Computed values

[SCAN+rVV10] monoclinic InSH (Pm, no. 6), uniaxial [001] strain of +2%, laterally clamped: effective mass of electrons = 0.31 m_e
[rev-vdW-DF2] monoclinic AuPS2 (Pm, no. 6): atomic volume = 21.9 Å3/atom
[GGA-PBEsol] tetragonal LuNb2Al4 (I4/mmm, no. 139): atomic volume = 17.9 Å3/atom
[r²SCAN] rhombohedral NaUO4 (R-3m, no. 166): atomic volume = 13.3 Å3/atom [lab value: volume = 13.28 Å³/atom (diffraction)]